Calculated properties

Q: What does HSEsol give for BaZnOTe [P63mc]?
A: The theoretical VBM–CBM gap is 2.98 eV.

Q: What does r2SCAN give for In2O2(CN2) [P2/m]?
A: The magnetic moment per atom is 0.00 Bohr magnetons per atom.

Q: What does r2SCAN give for Rh2MnSi [R-3m]?
A: The G-modulus is 62 GPa and the modulus of elasticity in tension is 170 GPa.

Task: estimate the r²SCAN+rVV10 result for K4Nb2S11 [C2].
Answer: theoretical VBM–CBM gap 1.69 eV

Task: estimate the r²SCAN+rVV10 result for Rb2AsTe2 [P-1] (remark: the crystal is unstable).
Answer: energy released on O2 uptake 5.23 eV per molecule

Q: What does r2SCAN give for Co2WSi [Cm]?
A: The maximum on-site magnetic moment is 1.72 μ_B, the net magnetization is 0.26 T, the magnitude of the spin polarisation P at the Fermi energy is 10 % and the energy gain of the FM state over the most stable alternative spin configuration is 297 meV per magnetic atom.

Task: estimate the HSE06 result for Pt3P4S4 [R3].
Answer: heat of formation -0.40 eV atom⁻¹

Q: What does r²SCAN+rVV10 give for Cs2RuCl6 [I4/mmm]?
A: The cell volume per atom is 28.8 Å^3/atom.

When SiO2 (P63/mmc) is measured, the volume is 15.23 Å³/atom (diffraction).
Q: What does PBE give for high tridymite (SiO2)?
A: The cell volume per atom is 17.3 Å^3/atom.

Q: What does r²SCAN+rVV10 give for La2TeO6 [P21] (no spin)?
A: The cell volume per atom is 15.1 Å^3/atom.

Task: estimate the PBE result for Li2Co5F12 [P-1].
Answer: magnetic moment per atom 0.47 Bohr magnetons per atom

Q: What does r²SCANh give for scheelite-type BaWO4 [I41/a]?
A: The theoretical VBM–CBM gap is 6.17 eV.

Q: What does HSE06 give for LiBaSb [Pnma]?
A: The theoretical E_g (direct) is 1.05 eV.

Q: What does PBE give for La2MnI [P-6m2]?
A: The maximum on-site magnetic moment is 3.79 μ_B, the net magnetization is 0.32 T, the magnitude of the spin polarisation P at the Fermi energy is 33 % and the energy gain of the FM state over the most stable alternative spin configuration is 3.3 meV per magnetic atom.

Q: What does PBE give for LiY3Mg3Al2 [P-62m]?
A: The crystal density is 3.08 g cm⁻³, the cohesive energy (E_coh) is 3.09 eV atom⁻¹ and the total DOS at the Fermi energy is 0.53 per eV per atom.

Q: What does r2SCAN give for LaAuSb [P63mc]?
A: The magnetic moment per atom is 0.00 Bohr magnetons per atom.